Compound, Symmetry, Functional, Result, observed
Hf2TiO3, #189, DFT-r2SCAN, calculated density 10.57 g/cm3; cohesive energy (E_coh) 7.07 eV atom⁻¹; density of states at the Fermi level 0.027 per eV per atom, -
silicon containing 10^18.8 gallium atoms per cm³ as grown in a 10^−2.5 bar hydrogen ambient at 850 °C, -, VASP (PBEsol with hybrid band edges), log₁₀ of the valence-band hole concentration in cm⁻³ 18.71; acceptor binding energy 0.0431 eV; log10 of the compensating charge density in e/cm³ 12.6; log₁₀ of the solubility C_sol in cm⁻³ 19.35; dopant supersaturation -0.230 eV, -
1T-silicon disulfide, -, DFT-r2SCAN, clamped-ion permittivity ε∞ computed with the r2SCAN functional 5.77, -
SrPdGa, #62, DFT-r2SCAN, magnetic moment 0.0 μB per atom, -
C15 ZrMo2, #227, DFT-PBE, E_form -0.1 eV atom⁻¹, "formation enthalpy -17.4 kJ/mol (powder, high-temperature direct synthesis calorimetry)"
BaThS3, #62, r2SCAN+rVV10, V/N 30 Å^3/atom, -
Ag2Si2O5, #7, DFT-r2SCAN, magnetic moment 0.0 μB per atom, -
Al8Ga28N36 with the Be–P pair defect, -, "HSE06 with charge correction, and PBE+U band edges corrected to HSE06", trap energy ET − EV 1.268 eV; PL energy 2.00 eV, -
LiReN2, P63/mmc, DFT-r2SCAN, V/N 9 Å^3/atom, -
Lu2PdAg, #225, DFT-PBEsol, calculated density 11.46 g/cm3; density of states at the Fermi level 0.62 per eV per atom, -
CaRh2Sb, Fm-3m, DFT-r2SCAN, V/N 18 Å^3/atom, -
PbHfO4, Cmmm, DFT-r2SCAN, magnetic moment 0.0 μB per atom, -